Mg6SSe2Te3 (Pm, monoclinic), +2.4% equibiaxial strain in (100)
functional: PBE0
theoretical smallest direct gap: 3.508 eV

PbO (Imm2), -0.8% biaxial strain in the (001) plane
functional: B1WC
theoretical smallest direct gap: 2.485 eV
measured: unstrained PbO (P4/nmm): smallest direct gap 2.84 eV (300 K, optical absorption)

zinc-blende Si0.5Ge0.5, at p = 6 GPa
functional: PBE0-1/3
theoretical smallest direct gap: 4.462 eV

Ag2CaS2 (P-3m1, trigonal), lattice parameters set to SrAg2S2 values
functional: LDA (VWN)
theoretical smallest direct gap: 0.585 eV

ilmenite-type LiNbO3 (R-3), +1% biaxial strain in the (0001) plane
functional: HSE
theoretical smallest direct gap: 5.472 eV
measured: unstrained LiNbO3 (R3c): smallest direct gap 4.0 eV (single crystal, 298 K, direct transition)

Sr2AlNbO6 (Fm-3m), +3% biaxial strain in the (111) plane
functional: HSE
theoretical smallest direct gap: 4.325 eV
energy relative to the unstrained cell: 24.53 meV/atom
mean in-plane stress, positive in tension: 10.97 GPa

B4P3Sb (Amm2, orthorhombic), uniaxial strain ε = +1.5% along [100]
functional: PBE0
theoretical smallest direct gap: 2.026 eV

In2ScLuN4 (Cmmm, orthorhombic)
functional: HSE
theoretical smallest direct gap: 1.252 eV

Al2NP (Pmc21)
functional: M06-HF
theoretical smallest direct gap: 6.177 eV

AuSiAs (R3m, rhombohedral)
functional: r²SCAN
theoretical smallest direct gap: 1.578 eV

In2Cu2STe3 (C2, monoclinic)
functional: PBEsol0+SOC
theoretical smallest direct gap: 1.461 eV

GaAlIn2S6 (P1, triclinic), lattice parameters set to In2AlGaSe6 values
functional: EV93
theoretical smallest direct gap: 2.167 eV